Computed values

At the HISS level, the (010) surface plane of CaTiF6 (calcium fluorotitanate) (No. 12) (11.6 Å thick film) shows a calculated smallest valence-to-conduction band gap at the same k-point of 7.069 eV. According to r²SCAN, the (11-20) ordered Cd0.75Hg0.25S0.5Te0.5 surface (No. 156) (6.5 Å thick film) has a calculated smallest valence-to-conduction band gap at the same k-point of 1.936 eV. According to r2SCAN+rVV10, ilmenite TiSnO3 has a calculated smallest valence-to-conduction band gap at the same k-point of 1.606 eV. At the HISS level, the (010) surface plane of ZnWO4 (zinc tungsten oxide) (No. 14) (11.7 Å thick film) shows a calculated smallest valence-to-conduction band gap at the same k-point of 4.656 eV. At the MS0 level, the (11-20) ZnBeMgTe3 surface (No. 156) (4.2 Å thick film) shows a calculated smallest valence-to-conduction band gap at the same k-point of 2.551 eV. According to sX-LDA, Rb2O (rubidium(I) oxide) (No. 166) has a calculated smallest valence-to-conduction band gap at the same k-point of 1.369 eV. At the WC level, Cu2ZnSiS3Te (Cm) shows a calculated smallest valence-to-conduction band gap at the same k-point of 0.796 eV. According to HISS, Ca2V2O7 (calcium pyrovanadate) (No. 12) has a calculated smallest valence-to-conduction band gap at the same k-point of 5.817 eV. Experimentally, Ca2V2O7 (P-1) has a band gap of 2.67 eV (powder, UV-visible absorption edge). According to HISS, HgZn2SSe2 (Imm2) has a calculated smallest valence-to-conduction band gap at the same k-point of 1.771 eV and a hole conductivity effective mass (directional harmonic mean) of 0.305 m_0. According to HSE06, CsKCd2P2 (P-3m1) has a calculated smallest valence-to-conduction band gap at the same k-point of 1.006 eV. At the HSE06 level, the (010) Fe2CuS3 surface (No. 62) (9.6 Å thick film) (remark: doubtful) shows a calculated smallest valence-to-conduction band gap at the same k-point of 0.965 eV. At the HSE06 level, the (110) RbCsTe3 surface (No. 36) (13.7 Å thick film) shows a calculated smallest valence-to-conduction band gap at the same k-point of 1.570 eV. According to LDA, the (100) OsSbTe surface (No. 14) (12.1 Å thick film) has a calculated smallest valence-to-conduction band gap at the same k-point of 0.299 eV. At the HSE06 level, the (010) surface of Cd3ZnSe3Te (Cm) (6.4 Å film) shows a calculated smallest valence-to-conduction band gap at the same k-point of 2.605 eV. According to AM05, CsIF6 (cesium hexafluoroiodate(V)) (No. 148) has a calculated smallest valence-to-conduction band gap at the same k-point of 4.055 eV. At the HSEsol level, the (001) SnGe2 surface (No. 74) (slab thickness 9.0 Å, H-passivated) shows a calculated smallest valence-to-conduction band gap at the same k-point of 0.860 eV. According to PBEsol, the (11-20) Pb2CaTe3 surface (No. 164) (11.3 Å thick film) has a calculated smallest valence-to-conduction band gap at the same k-point of 0.802 eV. According to HSE06, the (100) surface plane of SnO2 (tin(IV) oxide) (No. 62) (9.2 Å thick film) has a calculated smallest valence-to-conduction band gap at the same k-point of 2.288 eV. When SnO2 (P42/mnm) is measured, the band gap is 3.6 eV (n-type). According to HSE06, the (010) Mg3SSe2 surface (No. 71) (10.7 Å thick film) has a calculated smallest valence-to-conduction band gap at the same k-point of 3.306 eV. According to HSE06, LuBiO3 (Pnma) has a calculated smallest valence-to-conduction band gap at the same k-point of 4.005 eV. According to LDA, BiBaS2F (No. 129) has a calculated smallest valence-to-conduction band gap at the same k-point of 0.748 eV. According to HISS+SOC, PbIn2F4 (No. 139) has a calculated smallest valence-to-conduction band gap at the same k-point of 2.739 eV. According to sX-LDA, a (10-10) film of Rb2NaRhBr6 (about 13 Å thick (on the ordered crystal's own axes), with Cs for the outermost Rb) has a calculated smallest valence-to-conduction band gap at the same k-point of 3.132 eV. At the HISS level, the (100) MoMg3N4 surface (No. 12) (9.0 Å thick film) shows a calculated smallest valence-to-conduction band gap at the same k-point of 4.003 eV.